Simulation summary

r2SCAN+D3(BJ) predicts that V2Sn3S3Se7 (space group P3m1) has a volume of 23.0 Å³ per atom. r²SCAN predicts that SrZrN$_2$ (space group I$\bar{4}$2d, No. 122) has a volume of 17.9 Å³ per atom. r2SCAN+rVV10 predicts that C$_{20}$H$_{20}$F$_6$O$_4$PS$_{12}$ (space group P$\bar{1}$, No. 2) (at 6 GPa) has a volume of 9.4 Å³ per atom. In experiments on C20H20F6O4PS12 (P-1) at ambient pressure, the volume is 12.20 Å³/atom (293 K, diffraction). r²SCAN gives Ti$_3$MoAl$_2$ (space group P4/mmm, No. 123) a volume of 16.1 Å³ per atom.